Formula	Symmetry	Theory	Result	measured
LiFeO2	C2/m	r2SCAN+U	formation enthalpy -1.93 eV/atom	LiFeO2 (alloy, Fm-3m): formation enthalpy -750.7 kJ/mol (solution calorimetry)
Cs2AgBiF6	Fm-3m	HSE06 hybrid DFT	calculated minimum direct band gap 5.15 eV	-
triclinic Cl6 F8 O4	No. 2	r2SCAN+rVV10	theoretical density 2.27 g/cm3; energy relative to the most stable decomposition products 15 meV per atom; atomization energy per atom 1.94 eV/atom	-
CaEr6Pt2Po2	Imm2	r2SCAN meta-GGA	atomic volume 27.8 A^3/atom	-
triclinic B2 Be1 O5 Zn1	No. 2	r2SCAN+rVV10	modulus of rigidity (G) 40 GPa; E 103 GPa	-
tetragonal TiWBr6 (titanium tungsten bromide)	No. 84	r2SCAN+U	formation enthalpy -1.00 eV/atom	-
orthorhombic Br2 Co2 O5 Sr3	No. 44	r2SCAN+U+rVV10	atomic volume 16.3 A^3/atom	-
orthorhombic NaMnVO4 (sodium manganese vanadium oxide)	No. 63	r2SCAN meta-GGA	largest atomic magnetic moment 4.04 μ_B; saturation magnetization 0.00 T; magnetic energy difference ΔE = E_other − EFM (lowest-energy other order) -11 meV per magnetic atom	-